Computed values

monoclinic Ge2CO6 in C2 ([010], [100] shear strain component = +1.5%) was studied in r2SCAN, where its harmonic mean of the directional hole effective masses equals 3.583 m0.
rhombohedral Ca4PdO6 in R-3c ((0001) biaxial strain, ε = -2.4%) was studied in PBE, where its harmonic mean of the directional hole effective masses equals 1.898 m0, its elastic strain energy equals 9.983 meV/atom and its average in-plane stress (tensile positive) equals -5.093 GPa.
hexagonal tungsten disulphide in P63/mmc ([11-20], [0001] shear strain component = +1.5%) was studied in PBE+D3(BJ), where its harmonic mean of the directional hole effective masses equals 0.632 m0, its elastic strain energy equals 0.268 meV/atom and its shear component of the stress tensor equals 0.322 GPa. Measurements on WS2 (single layer, P63/mmc) find a hole mass of 0.4 m_e (monolayer, film, 110 K, ARPES).
InGa2AlO6 in R3 was studied in mBJ, where its harmonic mean of the directional hole effective masses equals 2.157 m0.
Within PBEsol+D3, orthorhombic BeZn2S2Te in Imm2 is found to have a harmonic mean of the directional hole effective masses of 0.467 m0.
orthorhombic Hf2GeSiO8 in Imm2 was studied in PBE, where its harmonic mean of the directional hole effective masses equals 1.783 m0.
cubic LaSrAlTiO6 in F-43m was studied in PBEsol (remark: doubtful), where its harmonic mean of the directional hole effective masses equals 1.018 m0.
Within LDA, trigonal Ga5Al3Se6S2 in P3m1 is found to have a harmonic mean of the directional hole effective masses of 0.308 m0.
tetragonal Mg2CdZnO4 in P4/mmm was studied in mBJ (remark: doubtful), where its harmonic mean of the directional hole effective masses equals 0.819 m0.
orthorhombic MgZnSSe in Pmm2 (uniaxial strain ε = -1% along [001]) was studied in PBEsol+SOC, where its harmonic mean of the directional hole effective masses equals 0.413 m0.
Within PBEsol, cubic K2TaNbO6 in Fm-3m (remark: doubtful) is found to have a harmonic mean of the directional hole effective masses of 1.445 m0.
Within PBEsol, tetragonal Ba2ZrSnO6 in P4/mmm (+3% strain along the [001] axis, no transverse cell relaxation) (remark: doubtful) is found to have a harmonic mean of the directional hole effective masses of 1.456 m0.
monoclinic silicon dioxide in Cc (-4.5% strain along the [100] axis, no transverse cell relaxation) was studied in PBE+D3 (remark: doubtful), where its harmonic mean of the directional hole effective masses equals 3.284 m0.
Within r2SCAN, SnSiO4 in F-43m (remark: doubtful) is found to have a harmonic mean of the directional hole effective masses of 2.583 m0.
AlB3N4 in C2/m was studied in AM05 (remark: doubtful), where its harmonic mean of the directional hole effective masses equals 1.583 m0.
C in Fd-3m (-3% biaxial strain in the (001) plane) was studied in PBEsol, where its harmonic mean of the directional hole effective masses equals 0.324 m0, its elastic strain energy equals 39.72 meV/atom and its average in-plane stress (tensile positive) equals -39.31 GPa. When unstrained C (diamond, Fd-3m) is measured, the hole mass is 0.75 m_e (300 K, density-of-states).
Li2Sn2O5 in Ccc2 (+1% uniaxial strain along [010]) was studied in PBE+D3(BJ), where its harmonic mean of the directional hole effective masses equals 3.304 m0.
monoclinic Hf3Si3N8 in Pm was studied in GLLB-SC (remark: doubtful), where its harmonic mean of the directional hole effective masses equals 2.073 m0.
Within LDA, hexagonal InAlN2 in P-6m2 (keeping the ScAlN2 lattice) is found to have a harmonic mean of the directional hole effective masses of 0.581 m0.
trigonal Cu2ScGaO4 in P-3m1 was studied in r2SCAN (remark: doubtful), where its harmonic mean of the directional hole effective masses equals 1.881 m0.
scheelite-type silver pertechnetate (3 GPa) was studied in PBEsol, where its harmonic mean of the directional hole effective masses equals 2.000 m0.
Within PBEsol, rhombohedral InGaS3 in R32 ((0001) biaxial strain, ε = +1.6%) (remark: doubtful: the gap is so narrow that the bands may be inverted) is found to have a harmonic mean of the directional hole effective masses of 0.659 m0.
Zn5S3Se2 in Cm (+3% uniaxial strain along [001], other dimensions held) was studied in LDA, where its harmonic mean of the directional hole effective masses equals 0.268 m0.
trigonal GaAlP2 in P3m1 was studied in GLLB-SC, where its harmonic mean of the directional hole effective masses equals 0.388 m0.
monoclinic HfWO5 in C2 was studied in PBEsol (remark: doubtful), where its harmonic mean of the directional hole effective masses equals 3.032 m0.
YGaAlN3 in Imm2 (at 4 GPa) was studied in PBE, where its harmonic mean of the directional hole effective masses equals 0.435 m0.
demicheleite-(Br) (bismuth sulfide bromide) (uniaxial strain ε = +2.25% along [010]) was studied in r2SCAN+D3(BJ), where its harmonic mean of the directional hole effective masses equals 0.818 m0, its elastic strain energy equals 2.138 meV/atom and its uniaxial normal stress (compression negative) equals 1.111 GPa.
monoclinic Ge4SSe3 in Pm was studied in PBE, where its harmonic mean of the directional hole effective masses equals 0.578 m0.
Within rSCAN, monoclinic AuCrO2 in C2/m (remark: doubtful) is found to have a harmonic mean of the directional hole effective masses of 0.704 m0.
Within LDA, rhombohedral LiAlC2O6 in R-3 (remark: doubtful) is found to have a harmonic mean of the directional hole effective masses of 3.247 m0.
Within AM05, rhombohedral lithium bismuthate in R-3c (remark: doubtful) is found to have a harmonic mean of the directional hole effective masses of 2.787 m0.
rhombohedral SrSc2SnO6 in R32 was studied in r2SCAN, where its harmonic mean of the directional hole effective masses equals 1.615 m0.